At the LDA level, aluminum indium arsenide (AlIn3As4) (P-43m) shows a volume of 26.1 Å³ per atom. At the MACE-MPA-0 (machine-learned potential) level, MnCoAl2 intermetallic (P4/mmm) (-2.4% biaxial strain parallel to (110)) shows an energy relative to the unstrained cell of 8.754 meV/atom and a mean in-plane stress, positive in tension of -4.699 GPa. At the PBE0 level, SiGe7 (Pmm2) (+1% biaxial strain in the (100) plane) (remark: doubtful: the run may have ended in a false, metastable or unconverged electronic or spin state) shows a calculated band gap of 0.22 eV. Measurements on GaN (P63mc) find a band gap of 3.5 eV (wurtzite). At the GW (G0W0 from PBE) level, wurtzite gallium nitride shows a calculated band gap of 2.84 eV. At the PBE level, HfPtSi2 (Pmn21) (-1.5% biaxial strain in the (100) plane) shows a density of states within about 0.2 eV of the Fermi level of 0.326 states/eV per atom, an energy relative to the unstrained cell of 5.060 meV/atom and a mean in-plane stress, positive in tension of -3.349 GPa. According to PBE+U, vanadium iron lead oxide (V2Fe7Pb4O17) (P1) has a lattice constant a of 6.186 Å, a lattice constant b of 6.260 Å and a lattice constant c of 12.04 Å. At the PBE level, an atomically thin sheet of hafnium pentatelluride shows a work function of 4.37 eV. At the LDA level, O8ScSi2Ta (I-4m2) shows an elastic constant C13 of 160.3 GPa, an elastic constant C33 of 515.8 GPa, an elastic constant C44 of 114.7 GPa, a Poisson's ratio (Hill average) of 0.298, a longitudinal speed of sound in a polycrystal of 8.473 km/s and a transverse speed of sound in a polycrystal of 4.544 km/s. According to r2SCAN, wüstite (iron(II) oxide) (R-3m symmetry prior to optimization) (remark: doubtful: it includes the strain energy of another functional's geometry) has an energy relative to the rocksalt structure of 0.04 meV/atom. According to PBEsol, Hf2TiMoSi4 (Pmm2) has a density of states within about 0.2 eV of the Fermi level of 0.596 states/eV per atom. According to PBEsol, sodium molybdenum oxide (Na2MoO3) (C2/m) has a volume of 11.1 Å³ per atom. At the GLLB-SC level, SnSi4C5 (Cm) shows a hole mass (harmonic mean over directions) of 0.663 m_e.